First-principles data

formula & space group & functional & volume [Å³/atom] & experiment \\
\hline
NdCu2In & Fm-3m & r2SCAN & 19 & volume = 19.19 Å³/atom (diffraction) \\
In5Y4Cs & P4/mmm & PBE & 30 & - \\
AuPt4Si & I4/mcm & r2SCAN & 15 & - \\
TiZnSb2O6 & R3 & r2SCAN+rVV10 & 15 & - \\
Mg2AlO2(PO4) & C2/m & r2SCAN & 10 & - \\
Pt2KSi & P-3m1 & r2SCAN & 24 & - \\
BeNiThC & P4/nmm & r2SCAN & 14 & - \\
NpO3 & Pnma & r2SCAN & 17 & - \\
ZrP2 & Pnma & r2SCAN & 17 & volume = 16.69 Å³/atom (diffraction) \\
CrSrO3 & P4/mmm & r2SCAN+U & 11 & - \\
ZrNa2As2 & P-3m1 & r2SCAN & 23 & - \\
Cd2HgF6 & Immm & r2SCAN+rVV10 & 13 & - \\
InMgLiF6 & P321 & r2SCAN+rVV10 & 11 & - \\
SnPb2O6 & P-31m & r2SCAN+rVV10 & 14 & - \\
RuLa2SiAs & P4/nmm & r2SCAN & 26 & - \\
CaBeSi & P63/mmc & r2SCAN & 19 & - \\